Calculated properties

compound, symmetry, theory, result, measured
rhombohedral Tb₂(O₂)₃, "R3̄c, no. 167", r²SCAN, V/N 11.7 A^3/atom, -
monoclinic Rb₂CeO₃, "C2/m, no. 12", r²SCAN+rVV10, shear modulus 30 GPa; Young's modulus 78 GPa, -
rhombohedral Bi₂CdMnO₆, "R3, no. 146", r²SCAN+rVV10, V/N 13.0 A^3/atom, -
orthorhombic Cs₂AuBi, "Cmcm, no. 63", HSE06, theoretical E_g^dir 1.50 eV, -
rhombohedral Cs₂NaCrF₆, "R3̄m, no. 166", PBE, V/N 18.0 A^3/atom, volume = 16.88 Å³/atom (diffraction)
cubic Mn₈Ni₃Zn₅, "Pm3̄m, no. 221", r²SCAN, theoretical band gap 0.00 eV, -
In2Si2O7, C2/m, r²SCAN, compression modulus 171 GPa, -
cubic K₂CoPdF₆, "Fm3̄m, no. 225", r²SCAN+U, E_f -2.41 eV per atom, -
cubic V₆SiP, "Pm3̄, no. 200", PBE, E_f -0.56 eV per atom, -
Na2HgSe2, Ibam, r²SCAN+rVV10, total magnetic moment per atom 0.00 μ_B/atom, -
tetragonal LaGaN₂, "I4̄2d, no. 122", HSEsol, theoretical E_g^dir 3.17 eV; density 6.98 g/cc, -
Tm2PtCu3, R-3m, r²SCAN, density 12.13 g/cc; total density of states (TDOS) at E_F 0.53 per eV per atom, -